Calculated properties

We ran r2SCAN on Zn$_5$PtMg$_2$Ba$_2$ (P4mm) and found that its ΔH$_f$ is -0.34 eV per atom.

When CoCa$_4$O$_5$ (R3m) is calculated with r2SCAN+U+rVV10, the volume per atom is 13.0 Å³ per atom.

When KBaP (F-43m) is calculated with r2SCAN, the volume per atom is 37.1 Å³ per atom.

When BiIrGd (Pnma) is calculated with r2SCAN, the elastic shear modulus is 34 GPa and the Young's modulus is 92 GPa.

When PbNaP$_2$Se$_6$ (P2$_1$) (spin-restricted) is calculated with r2SCAN, the volume per atom is 26.3 Å³ per atom.

When SnCoMn (P6$_3$/mmc) is calculated with r2SCAN, the total magnetic moment per atom is 1.51 μB/atom. Measurements on it find a saturation moment per atom of 0.7 μB (Ni2In type).

We ran r2SCAN+U on Co$_2$AsO$_4$Cl (P2$_1$/m) and found that its transport spin polarization for the optimal current direction is 0.0 %, its maximum altermagnetic spin splitting is 0.00 eV, its average AM spin splitting is 0.000 eV and its energy of the lowest non-altermagnetic order relative to the lowest altermagnetic order is -12.5 meV per magnetic atom.

We ran HSE06 on LuCsTe$_2$ (P6$_3$/mmc) and found that its calculated E$_{gap}$ is 1.98 eV.

We ran r2SCAN+rVV10 on Ca$_2$SBr$_2$ (P-3m1) and found that its mass per unit volume is 3.22 g/cm³, its E$_{compound}$ − E$_{competing}$ phases is 10 meV atom⁻¹ and its cohesive energy of the solid is 4.45 eV per atom.

When Al$_3$Ga$_2$Li$_5$O$_{10}$ (C2/m) is calculated with r2SCAN, the mass per unit volume is 4.14 g/cm³, the E$_{compound}$ − E$_{competing}$ phases is 24 meV atom⁻¹ and the cohesive energy of the solid is 5.28 eV per atom.

When Ca$_2$Ge$_3$O$_8$ (C2/m) is calculated with HSE06, the calculated E$_{gap}$ is 5.09 eV.

When Au$_3$NaRb$_2$As$_2$ (P2$_1$/m) is calculated with r2SCAN+rVV10, the elastic shear modulus is 10 GPa and the Young's modulus is 27 GPa.

When Tl2AlCrF6 (I4/mmm) is calculated with r2SCAN+U, the total magnetic moment per atom is 0.00 μB/atom.

When InEuBS$_4$ (I-4) is calculated with r2SCAN+rVV10, the mass per unit volume is 4.62 g/cm³, the E$_{compound}$ − E$_{competing}$ phases is 43 meV atom⁻¹ and the cohesive energy of the solid is 4.52 eV per atom.

We ran r2SCAN+U+rVV10 on CrCsCl$_3$ (C2/c) and found that its volume per atom is 27.4 Å³ per atom. In the lab, CrCsCl3 (P63mc) shows a volume of 28.38 Å³/atom (diffraction).

When MnYSi (P4/nmm) is calculated with HSE06, the calculated E$_{gap}$ is 0.00 eV.